{"compound": "Cu2SeBr2", "space_group": "Pmmm", "system": "at 4 GPa", "method": "rev-vdW-DF2", "remark": "doubtful: it relaxed to a cell whose proportions differ from the given one's by over 8%", "cell volume per atom [Å^3/atom]": 22}
{"compound": "B2 TiRu", "experiment": "volume 14.47 Å³/atom (diffraction)", "method": "DFT (LDA)", "cell volume per atom [Å^3/atom]": 14}
{"compound": "rock salt InSe", "space_group": "Fm-3m", "system": "at 1 GPa", "method": "revTPSS", "cell volume per atom [Å^3/atom]": 25}
{"compound": "In2Al4N3Sb3", "space_group": "P3m1", "method": "r²SCAN+rVV10", "cell volume per atom [Å^3/atom]": 19}
{"compound": "NbWSSe3", "space_group": "P3m1", "system": "+1% biaxial strain in the (0001) plane", "method": "GFN1-xTB (tight binding)", "remark": "doubtful: it relaxed to a cell whose proportions differ from the given one's by over 8%", "cell volume per atom [Å^3/atom]": 18}
{"compound": "As2S3", "space_group": "C2/m", "experiment": "As2S3 (P21/c): volume 23.14 Å³/atom (diffraction)", "method": "rVV10", "cell volume per atom [Å^3/atom]": 22}
{"compound": "griceite (LiF)", "experiment": "volume 8.17 Å³/atom (diffraction)", "method": "rSCAN", "cell volume per atom [Å^3/atom]": 8}
{"compound": "LuNi2B2C", "space_group": "I4/mmm", "system": "at 2 GPa", "method": "DFT-r2SCAN", "cell volume per atom [Å^3/atom]": 10}
{"compound": "molybdenum rhenium sulfide (Mo3ReS8)", "space_group": "Pmm2", "system": "-3% uniaxial strain along [100]", "method": "PBE+D3(BJ)", "cell volume per atom [Å^3/atom]": 17}
{"compound": "barium calcium titanium oxide (BaCaTi2O6)", "space_group": "P4/mmm", "system": "+0.8% uniaxial strain along [110]", "method": "rigid-ion Morse (force field)", "cell volume per atom [Å^3/atom]": 12}
{"compound": "GaAlAs2", "space_group": "Cm", "system": "+0.8% biaxial strain in the (100) plane", "method": "DFT-PBEsol", "cell volume per atom [Å^3/atom]": 23}
{"compound": "ruthenium iridium oxide (RuIr3O8)", "space_group": "R-3", "method": "MACE-MPA-0 (machine-learned potential)", "cell volume per atom [Å^3/atom]": 10}
{"compound": "wurtzite CdTe", "space_group": "P63mc", "experiment": "CdTe (F-43m): volume 34.01 Å³/atom (diffraction)", "method": "DFT-PBEsol", "cell volume per atom [Å^3/atom]": 34}
{"compound": "Ti3Fe6Sn2C", "space_group": "P-3m1", "method": "DFT-PBEsol", "cell volume per atom [Å^3/atom]": 12}
{"compound": "Pb2ZrTiO6", "space_group": "R3m", "method": "DFT-PBEsol", "cell volume per atom [Å^3/atom]": 13}
{"compound": "B2NAs", "space_group": "P-6m2", "method": "DFT (LDA)", "cell volume per atom [Å^3/atom]": 13}
{"compound": "ordered Sn0.5Si0.5O2", "space_group": "Cmmm", "method": "DFT-PBE", "cell volume per atom [Å^3/atom]": 10}
{"compound": "magnesium vanadium nitride (Mg4VN4)", "space_group": "P-43m", "system": "-2.4% biaxial strain in the (110) plane", "method": "DFT-PBEsol", "cell volume per atom [Å^3/atom]": 12}
{"compound": "manganese cobalt titanium oxide (MnCoTi2O6)", "space_group": "R3", "method": "DFT-PBEsol", "cell volume per atom [Å^3/atom]": 10}
{"compound": "In2Ga2Se3Te", "space_group": "P3m1", "system": "+1% biaxial strain in the (0001) plane", "method": "PBE+D3(BJ)", "cell volume per atom [Å^3/atom]": 29}
{"compound": "ruthenium iron telluride (RuFeTe4)", "space_group": "P2/m", "method": "DFT-PBEsol", "cell volume per atom [Å^3/atom]": 21}
{"compound": "Eu2Cu4GeSi3", "space_group": "P4mm", "method": "PBE+U", "cell volume per atom [Å^3/atom]": 17}
{"compound": "cubic BaZrO3", "space_group": "Pm-3m", "system": "-1.6% uniaxial strain along [110]", "experiment": "unstrained BaZrO3 (Pm-3m): volume 14.73 Å³/atom (diffraction)", "method": "vdW-DF-cx", "cell volume per atom [Å^3/atom]": 15}
{"compound": "HfSi5N8", "space_group": "F-43m", "method": "DFT-PBEsol", "cell volume per atom [Å^3/atom]": 9}
{"compound": "Pt3Se2Te4", "space_group": "C2/m", "system": "C2/m order with 50% unlike pairs", "method": "PBE+D3(BJ)", "cell volume per atom [Å^3/atom]": 23}
{"compound": "Hf3Ta2Se8Te2", "space_group": "P3m1", "system": "at 0.5 GPa", "method": "r²SCAN+D3(BJ)", "cell volume per atom [Å^3/atom]": 24}
{"compound": "intermetallic Fe2CoMn", "space_group": "R3m", "method": "MEAM (force field)", "cell volume per atom [Å^3/atom]": 12}
{"compound": "intermetallic MnFeNi", "space_group": "Imm2", "system": "-1.2% biaxial strain in the (001) plane", "method": "DFT-PBEsol", "remark": "doubtful", "cell volume per atom [Å^3/atom]": 10}
{"compound": "intermetallic La5Sn3", "space_group": "P63/mcm", "method": "PET-OMAD-S (machine-learned potential)", "cell volume per atom [Å^3/atom]": 32}
{"compound": "YSc2N3", "space_group": "C2/m", "system": "C2/m order with 44% unlike pairs", "method": "DFT-PBE", "cell volume per atom [Å^3/atom]": 13}
{"compound": "α-CaGe2", "method": "PET-MAD-S 1.6 (machine-learned potential)", "cell volume per atom [Å^3/atom]": 24}
{"compound": "scandium zinc indium oxide (Sc3Zn2InO8)", "space_group": "Cm", "system": "+0.5% biaxial strain in the (010) plane", "method": "DFT-PBE", "cell volume per atom [Å^3/atom]": 13}